Simulation summary

We ran r2SCAN on PbFePO5 (space group C2/m) and found that its total magnetic moment per atom is 0.00 μB per atom. When orthorhombic NiPdCoFe (space group Pmmm, no. 47) is calculated with revPBE, the total magnetic moment per atom is 1.38 μB per atom. In the lab, Fe0.25Co0.25Ni0.25Pd0.25 (alloy, Fm-3m) shows a saturation moment per atom of 1.458 μB (50 K, isothermal magnetization curve). When Co4CrSbO8 (space group C2/m) is calculated with PBE+U, the total magnetic moment per atom is 0.21 μB per atom. We ran rev-vdW-DF2 on tetragonal RuTiSr2O6 (space group I4/m, no. 87) (ε_biax = -1.2% in the (001) plane) and found that its total magnetic moment per atom is 0.20 μB per atom. We ran LDA on α-VSr2O4 (space group I4/mmm, no. 139) and found that its total magnetic moment per atom is 0.11 μB per atom. We ran LDA on AsVSe4 (space group P-6m2) (on the lattice of SbVSe4) and found that its total magnetic moment per atom is 0.14 μB per atom. We ran LAK on TiWCo4 (space group R-3m) and found that its total magnetic moment per atom is 1.17 μB per atom. We ran PBEsol on rhombohedral NiCu5O8 (space group R-3m, no. 166) and found that its total magnetic moment per atom is 0.00 μB per atom.